Within r2SCAN, Sr2Ti2As2OF2 (space group I4/mmm) is found to have a lattice constant a of 4.042 Å, a lattice constant c of 19.54 Å, a density of 4.939 g/cm³ and a mean distance to the nearest neighbour of 2.373 Å. In experiments on Sr2Ti2As2OF2 (I4/mmm), a = 4.049 Å.
Within PBE, Ruddlesden–Popper Sr4Ti3O10 is found to have a lattice constant a of 3.935 Å, a lattice constant c of 28.33 Å, a density of 4.951 g/cm³ and a mean distance to the nearest neighbour of 2.121 Å. Measurements on Sr4Ti3O10 (I4/mmm) find a = 3.9, c = 28.1 Å (Ruddlesden-Popper).
Within PBEsol, Mn (space group Im-3m) is found to have a lattice constant a of 2.757 Å, a density of 8.704 g/cm³, a mean distance to the nearest neighbour of 2.388 Å, a shortest distance from Mn to its first shell of neighbours of 2.388 Å and a longest distance from Mn to its first shell of neighbours of 2.388 Å. In experiments on Mn (cubic complex, I-43m), the density is 7.47 g/cm³ (298 K).
m-hafnium oxide ((010) in-plane biaxial strain of -0.5%) was studied in PBEsol, where its lattice constant a equals 5.074 Å, its lattice constant b equals 5.194 Å, its lattice constant c equals 5.239 Å, its density equals 10.27 g/cm³, its mean distance to the nearest neighbour equals 2.073 Å and its shortest distance from O to its first shell of neighbours equals 2.043 Å. As measured, HfO2 (P21/c) has a = 5.117, b = 5.175, c = 5.291 Å (on the paper's own axes). As measured, unstrained HfO2 (monoclinic, P21/c) has a density of 10.3 g/cm³ (powder).
Within r2SCAN, AuSn8Sb (space group #21) ((001) in-plane biaxial strain of -2.4%) is found to have a lattice constant a of 6.361 Å, a lattice constant b of 12.23 Å, a lattice constant c of 6.965 Å, a density of 7.772 g/cm³, a mean distance to the nearest neighbour of 2.927 Å and a shortest distance from Au to its first shell of neighbours of 2.872 Å.
Within PBEsol, Bi2Sb (space group C2/m) (-1% uniaxial strain along [001]) is found to have a lattice constant a of 8.084 Å, a lattice constant b of 4.475 Å, a lattice constant c of 10.91 Å, a density of 9.088 g/cm³, a mean distance to the nearest neighbour of 2.999 Å and a shortest distance from Sb to its first shell of neighbours of 2.917 Å. Experimentally, unstrained Bi2Sb (R-3m) has a density of 8.886 g/cm³ (287.15 K, specific gravity of Bi-Sb alloy).
Sr2CoWS6 (space group #225) (external pressure of 8 GPa) was studied in PBE, where its lattice constant a equals 9.128 Å, its density equals 5.330 g/cm³ and its mean distance to the nearest neighbour equals 2.441 Å.
EuRu2Ge (space group P63/mmc) was studied in PBE+U, where its lattice constant a equals 5.595 Å and its lattice constant c equals 16.26 Å.